DFT results

| Crystal | Space group | Case | Theory | Remark | Result | lab value |
|---|---|---|---|---|---|---|
| CsICl2 | R-3m | neutral Cl-on-I antisite, 32-atom cell | PBE+D4 | - | calculated maximum gap around the Fermi energy 1.826 eV; calculated energy gap between occupied and unoccupied states 1.826 eV | - |
| ordered Zn₀.₅Cd₀.₅SiBi₂ | I4̄ | - | SevenNet-0 (machine-learned potential) | - | bulk modulus B_0 35 GPa | - |
| Mg₅ZnCdSe₇ | Imm2 | neutral Cd self-interstitial, 28-atom supercell, referenced to the pure elements | PET-MAD-S 1.6 (machine-learned potential) | - | formation enthalpy 2.05 eV | - |
| silver gallium ditelluride (AgGaTe₂) | I4̄2d | - | r²SCAN | - | elastic modulus C44 24.21 GPa; VRH Poisson's ratio 0.329; polycrystalline longitudinal elastic wave velocity v_l 3.460 km/s; polycrystalline transverse sound velocity 1.747 km/s; Debye temperature from elastic wave velocities 186.2 K | longitudinal speed of sound 2.99 km/s, Debye temperature 212 K (chalcopyrite) |
| α-cristobalite silicon(IV) oxide (1 0 0) | - | film thickness 10.2 Å | HSE06@PBE | - | calculated smallest valence-to-conduction band gap at the same k-point 4.138 eV | bulk SiO2 (P42/mnm): optical gap 8.75 eV (single crystal, 290 K, optical absorption threshold) |
| ordered Sn₀.₅Si₀.₅O₂ (1 0 0) | P4̄2₁m | film thickness 9.1 Å | PBE+D3(BJ) | doubtful: it includes the strain energy of another functional's geometry | surface energy 1.18 J m⁻² | - |
| CdI2-type germanium(II) iodide | - | free-standing 2D crystal, 1L | HSE06@PBE | - | calculated E_g 2.87 eV | bulk GeI2 (P-3m1): band gap 2.59 eV (optical measurement) |
| CaSnTa₂O₇ | Imma | - | SCAN | doubtful: it includes the strain energy of another functional's geometry | E_form -2.86 eV/atom | - |
| YAuGe (112̄0) | P6₃mc | film thickness 6.7 Å | PET-OMAD-S (machine-learned potential) | - | surface energy 1.33 J m⁻² | - |
| Nb₄AlC₃ | P6₃/mmc | - | PBEsol | - | density of states N(E) averaged over approximately E_F ± 0.4 eV 0.292 states/eV per atom | - |
| ordered GaSe₀.₅S₀.₅ | P6₃mc | free-standing 2D crystal, 3-layer | LDA | - | calculated smallest valence-to-conduction band gap at the same k-point 1.363 eV | - |
| ordered Mo₀.₇₅W₀.₂₅SSe | R3m | free-standing 2D crystal, 1L | PBE+D3(BJ) | doubtful | ionization potential (IP) 5.19 eV | - |
| C₅Si | P3m1 | neutral C self-interstitial, biaxially strained by +0.75% in the (0001) plane ({111} in cubic notation), cell of 54 atoms, silicon-rich conditions | PBE+D3(BJ) | doubtful: it includes the strain energy of another functional's geometry | formation enthalpy 4.71 eV | - |
| ordered Zr₀.₅Ti₀.₅Si (1 0 0) | Pmn2₁ | film thickness 5.5 Å | LDA | - | work function Φ 4.12 eV | - |
| FePdSi2 | P21 | (001) surface, 18.7 Å film | MACE-MPA-0 (machine-learned potential) | - | surface energy 1.47 J m⁻² | - |
| V₂W₃ | C2/m | - | PBEsol | - | volume 14.7 A^3/atom | - |